C6H6IN (P32): theory against experiment

Volume: calculated: r²SCAN+rVV10 11.4 Å³/atom | lab: 11.92 Å³/atom (100 K, diffraction)